Al₂Ag₂Se₃S (Cm, No. 8) (under 2 GPa pressure) was studied in HSE06, where its computed minimum direct band gap equals 2.132 eV.
Within HSE06, BAl₃P₂Sb₂ (Cm, No. 8) (remark: doubtful) is found to have a computed minimum direct band gap of 0.341 eV.
Within TASK, CdGaSbSe (R3m) is found to have a computed minimum direct band gap of 1.139 eV.
ordered Ga₀.₂Al₀.₈P (I-4, No. 82) (under biaxial strain of +1% in the (110) plane) was studied in AM05, where its computed minimum direct band gap equals 1.903 eV.
In experiments on unstrained ZnS (sphalerite, F-43m), the band gap is 3.6 eV. ZnS (P63mc) (+1% uniaxial strain along [1-100], other dimensions held) was studied in HSE06, where its computed minimum direct band gap equals 3.224 eV, its strain energy per atom equals 0.772 meV per atom and its σ (uniaxial, tension positive) equals 1.242 GPa.
As measured, CuBr (F-43m) at ambient pressure has a band gap of 2.94 eV (298 K). Within HSE06, zinc-blende CuBr (under 0.5 GPa pressure) is found to have a computed minimum direct band gap of 2.139 eV.
GaAl3BP5 (R3m) (+2% biaxial strain in the (0001) plane, other dimensions held) was studied in HSE06, where its computed minimum direct band gap equals 1.531 eV.
In experiments on Mg2GeO4 (spinel, Fd-3m), the optical gap is 5.1 eV (film, spectroscopic ellipsometry). spinel Mg₂GeO₄ (uniaxial strain ∥ [001]: -1.5%) was studied in GW (G0W0 from HSE06), where its computed minimum direct band gap equals 6.737 eV.
HfPb₂SiO₈ (I-4m2, No. 119) (at the lattice parameters of HfSn₂SiO₈) was studied in RS-DDH, where its computed minimum direct band gap equals 3.725 eV.
Experimentally, LiNb3O8 (P21/c) has a band gap of 3.89 eV (powder, optical absorption edge). Within HSE06, LiNb₃O₈ (Cm, No. 8) is found to have a computed minimum direct band gap of 3.880 eV.
Within r2SCAN+SOC, MgCdHg₃S₅ (R3m, No. 160) (biaxially strained by -4.5% in the (10-10) plane, cell otherwise fixed) is found to have a computed minimum direct band gap of 0.601 eV.
AlB3N4 (P-43m) (+3% uniaxial strain along [111]) was studied in HSE06, where its computed minimum direct band gap equals 4.933 eV.